DFT results

B20 RuGe, under 6 GPa pressure | r²SCAN | melting point: 1843 K [experiment: RuGe (P213) at ambient pressure: melting point 1778 K (differential thermal analysis)]
In3GaN2As2 (P-4m2, No. 115) | PET-OMAD-S (machine-learned potential) | shear modulus (Hill average): 29.68 GPa | Young's modulus (Hill average): 79.82 GPa | elastic constant C11: 128.1 GPa | elastic constant C12: 55.25 GPa | elastic constant C13: 72.03 GPa | elastic constant C33: 114.8 GPa
Sr2BiNbO6 (Amm2, No. 38) | r²SCAN | formation energy: -2.57 eV per atom
Fe3C2Ge (P63/mmc, No. 194) | GGA-PBE | density of states within about 0.4 eV of the Fermi level: 0.744 states/eV per atom | spin polarisation near the Fermi level: -34.16 % | largest spin moment on one atom: 1.345 μB
ReSnS2Se2 (P3m1, No. 156) | GGA-PBEsol | density of states within about 0.2 eV of the Fermi level: 0.512 states/eV per atom
tausonite (STO) | GGA-PBE | shear modulus (Hill average): 108.7 GPa | Young's modulus (Hill average): 268.5 GPa | elastic constant C11: 312.3 GPa | elastic constant C12: 97.31 GPa | elastic constant C44: 109.5 GPa [experiment: shear modulus 115 GPa, Young's modulus 285 GPa, C11 318.1 GPa (single crystal, 293 K, ultrasonic), C12 102 GPa (single crystal), C44 123.6 GPa (single crystal, 293 K, ultrasonic)]
NaBaHfBiO6 (F-43m, No. 216), uniaxial strain ∥ [110]: -1.5% | r²SCAN (remark: doubtful) | hole mass (harmonic mean over directions): 1.472 m_e
L12 AuCu3 | PET-OMat-S (machine-learned potential) | volume: 13.4 Å³ per atom [experiment: volume 13.08 Å³/atom (diffraction)]
altaite (lead(II) telluride) | LDA | theoretical smallest direct gap: 0.577 eV [experiment: smallest direct gap 0.32 eV (rocksalt, 300 K, direct)]
RhAl (R-3m) | GGA-PBE | density of states within about 0.2 eV of the Fermi level: 0.698 states/eV per atom | mean Fermi velocity: 5.286 10⁵ m/s
AgLiCl2 (R-3m, No. 166) | GGA-PBEsol | density: 4.157 g/cm³ | mean distance to the nearest neighbour: 2.613 Å | lattice constant a: 3.729 Å | lattice constant c: 18.48 Å | mean distance from the Li site to its 6 nearest neighbours: 2.577 Å
VFeO3 (R3) | GGA-PBE | formation energy: -1.73 eV per atom
LaCo2As2 (I4/mmm, No. 139), +3% equibiaxial strain in (001) | LDA | density of states at the Fermi level: 0.594 states/eV per atom | spin polarisation near the Fermi level: -27.24 % | largest spin moment on one atom: 0.849 μB | mean in-plane stress, positive in tension: 5.753 GPa
nickel (Im-3m, No. 229) | EAM (force field) (remark: doubtful: the cell is unstable against strain in DFT) | elastic constant C11: 101.9 GPa | elastic constant C12: 165.1 GPa | elastic constant C44: 135.6 GPa
Hf5Al2C3 (R-3m, No. 166), -2.4% equibiaxial strain in (0001) | GGA-PBEsol (remark: doubtful) | density of states within about 0.2 eV of the Fermi level: 0.267 states/eV per atom
ScInN2 (R-3m), +2% biaxial strain in the (11-20) plane | PET-OMat-S (machine-learned potential) | volume: 12.6 Å³ per atom
Ba2CaMnP3 (Cmce, No. 64) | GGA-PBE | volume: 27.8 Å³ per atom
Hg2SnF6 (P-31m) | PBE+D3 | mean electron effective mass: 0.39 electron masses
Ge3Si3N8 (R-3m, No. 166) | PET-MAD-S 1.6 (machine-learned potential) | lowest optical phonon at the zone centre (negative if imaginary): 159.6 cm⁻¹
lead metastannate (Pm-3m, No. 221), same cell size and shape as PbTiO3 | HSE06 | theoretical band gap: 4.09 eV [experiment: unstrained PbSnO3 (Fd-3m): band gap 2.8 eV (powder, UV-vis diffuse reflectance)]
NiSi3P4 (I-42m, No. 121), +0.75% equibiaxial strain in (110) | SevenNet-l3i5+D3(BJ) (machine-learned potential) | volume: 17.2 Å³ per atom [experiment: unstrained NiSi3P4 (I-42m): volume 17.22 Å³/atom (diffraction)]
sodium selenite (P321, No. 150), +1.5% equibiaxial strain in (0001) | GGA-PBEsol | lattice constant a: 5.676 Å | lattice constant c: 6.274 Å | density: 3.282 g/cm³ | mean distance to the nearest neighbour: 1.960 Å | shortest distance from Na to its first shell of neighbours: 2.392 Å | longest distance from Na to its first shell of neighbours: 2.509 Å [experiment: unstrained Na2SeO3 (monoclinic, P21/c): density 3.4 g/cm³]
ZrNbF6 (Fm-3m) | GGA-PBE | density of states within about 0.2 eV of the Fermi level: 1.080 states/eV per atom | shear modulus (Hill average): 26.47 GPa | Young's modulus (Hill average): 72.54 GPa | elastic constant C11: 240.4 GPa | elastic constant C12: 19.68 GPa | elastic constant C44: 3.94 GPa
Cd2SeTe (P3m1, No. 156) | HSEsol | theoretical band gap: 0.97 eV
Cu2SbBr (P3m1, No. 156) | PBEsol+D3 | density of states within about 0.4 eV of the Fermi level: 0.407 states/eV per atom
Li2CoMn3O8 (R-3m), +3% uniaxial strain along [11-20], other dimensions held | GGA-PBE | net magnetic moment: 0.57 μB per atom
zirconium oxysulfide (P213, No. 198) | GGA-PBEsol | mean electron effective mass: 0.92 electron masses
layered LCO, -1% equibiaxial strain in (11-20) | PET-MAD-S 1.6 (machine-learned potential) | lowest optical phonon at the zone centre (negative if imaginary): 237.4 cm⁻¹
Sr2RuNbO6 (P4/mmm, No. 123), -4.5% equibiaxial strain in (001) | MACE-MPA-0 (machine-learned potential) | energy relative to the unstrained cell: 55.43 meV/atom | mean in-plane stress, positive in tension: -16.34 GPa
Ti2Ir3Pt3B2 (P4mm, No. 99), under 6 GPa pressure | GGA-PBE | change in volume: -3.127 %
CaMg2Bi2 (P-3m1, No. 164), uniaxial strain ∥ [11-20]: -1.5% | GGA-PBEsol | mean transverse strain: 0.414 %
Pb3ZnS2Se2 (Cm, No. 8) | r2SCAN+rVV10 | formation energy: -0.58 eV per atom